In the lab, IrSi (Pnma) shows a work function of 5.08 eV (photoemission in UHV). Within rev-vdW-DF2, the (010) surface of IrSi (space group P21/c) (20.5 Å film) is found to have a work function of 4.93 eV.
the (110) monoclinic Hf5CN4 surface (space group #12) (12.1-Å-thick slab) was studied in DFT (r2SCAN), where its work function equals 3.49 eV.
the (100) orthorhombic Rh3GeBi2 surface (space group #36) (17.4-Å-thick slab) was studied in rev-vdW-DF2, where its work function equals 4.37 eV.
A (110) film of TiNb (about 10 Å thick, with Ga for the outermost Nb) was studied in DFT (r2SCAN), where its work function equals 4.06 eV.
Within GAM, a two-dimensional structure of As3Se4 is found to have a work function of 4.29 eV.
Within DFT-PBEsol, the (101) tetragonal Fe5Co3Pd2 surface (space group #123) (8.1-Å-thick slab) is found to have a work function of 4.30 eV.
Within DFT (LDA), the (110) tetragonal Hf2FeCu surface (space group #123) (8.8-Å-thick slab) is found to have a work function of 4.26 eV.
Within DFT (r2SCAN), a (101)-oriented film of CoIn2 (approximately 8 Å thick) (remark: doubtful: the cells may be in different spin or electronic states, so their differences needn't come from the stated change) is found to have a work function of 4.37 eV.
Within HSEsol, a (100) film of Zr2Ge (about 8 Å thick, with Sb for the outermost Ge) is found to have a work function of 3.79 eV.
Within DFT (r2SCAN), a (10-11)-oriented film of LaZn2As2 (thickness ≈ 10 Å, indices referred to the ordered cell, Li substituted for the outermost Zn) is found to have a work function of 2.49 eV.
the (10-10) hexagonal Ca3Pt2In3 surface (space group #189) (12.7-Å-thick slab) was studied in optB88-vdW, where its work function equals 3.21 eV.
the (001) tetragonal YZr4N4 surface (space group #87) (6.8-Å-thick slab) was studied in HISS, where its work function equals 2.10 eV.